DFT results

PBEsol predicts that rhombohedral Ac₂SH₄ (R3̄m) has a lowest ω_opt(Γ) (< 0 if imaginary) of 65.18 cm-1, an average ε∞ of 6.442, a zero-frequency electronic refractive index (directional average) of 2.538 and a birefringence n∥ − n⊥ relative to the optic axis of -0.059.

PET-OMat-S (machine-learned potential) gives orthorhombic HfRhNiCu (Pmmm) ((001) biaxial strain, ε = +0.8%) a V/N of 14.2 Å3/atom.

PBEsol predicts that monoclinic Rb₂BaCd₂O₄ (C2/m) has a me* of 0.41 m_0.

PET-OMAD-S+D3(BJ) (machine-learned potential) gives half-Heusler YPdSb a V/N of 22.2 Å3/atom.

r2SCAN+rVV10 predicts that r-BN (under 1.5 GPa pressure) (remark: doubtful: two programs disagree under rev-vdW-DF2) has an average lattice thermal conductivity at 300 K of 281.4 W m-1 K-1, a κ_lat ⊥ c at 300 K of 415.0 W m-1 K-1, a κL along the c axis at 300 K of 14.17 W m-1 K-1 and an orientation-averaged phonon thermal conductivity at 300 K for isotopically pure material of 343.8 W m-1 K-1. When BN (P63/mmc) at ambient pressure is measured, the thermal conductivity is 4.8 W/(m K) (along c, 295 K, time-domain thermoreflectance). When BN (cubic, F-43m) at ambient pressure is measured, the thermal conductivity is 740 W/(m K) (296 K). When BN (h-BN, P63/mmc) at ambient pressure is measured, the thermal conductivity is 602 W/(m K) (in the basal plane, 298 K, trilayer, uncertainty 247).

r2SCAN+rVV10 gives orthorhombic VClBr₃ (Pmn2₁) (under 3 GPa pressure) a V/N of 26.6 Å3/atom.

HSE06 predicts that corundum-type Ti₂O₃ (remark: doubtful) has a calculated smallest valence-to-conduction band gap at the same k-point of 0.479 eV.

rMS-RPBEl gives orthorhombic FrLiS (Cmcm) a V/N of 40.0 Å3/atom.

PBEsol gives Cs3SeO4F (P-43m) (on the lattice of Cs3TeO4F) a lowest ω_opt(Γ) (< 0 if imaginary) of 34.43 cm-1.

r²SCAN predicts that Zr2PtPdSi2 (P-6m2) (remark: doubtful: it relaxed to a cell whose proportions differ from the given one's by over 8%) has a C33 of 141.8 GPa, a C44 of 69.00 GPa, an orientationally averaged unscreened plasma frequency of 4.353 eV, an ωp (basal plane) of 4.042 eV, a Drude plasma energy ħω_p along the c axis of 4.916 eV and a product of resistivity and electron mean free path, averaged over directions of 13.31 10⁻¹⁶ Ω m².

PBEsol predicts that cubic HfTiFe₄ (F4̄3m) (remark: doubtful; without LO-TO splitting) has a maximum zone-center phonon frequency (no LO-TO splitting) of 389 cm-1.

LDA gives orthorhombic Pt₃Au (Cmmm) a V/N of 15.2 Å3/atom.

SevenNet-0 (machine-learned potential) predicts that InB3Sb2As2 (Amm2) has a V/N of 19.0 Å3/atom.

PET-MAD-S 1.6 (machine-learned potential) predicts that VGe2 (I4/mmm) (+1.8% shear strain between [001] and [110]) has a lowest ω_opt(Γ) (< 0 if imaginary) of 173.7 cm-1.

PET-OMAD-S (machine-learned potential) predicts that rhombohedral SrAu₂Ga (R3̄m) (remark: without LO-TO splitting) has a maximum zone-center phonon frequency (no LO-TO splitting) of 158 cm-1.

HSE06 predicts that monoclinic AlScIn₂N₄ (P2/m) has a calculated band gap Eg of 2.03 eV.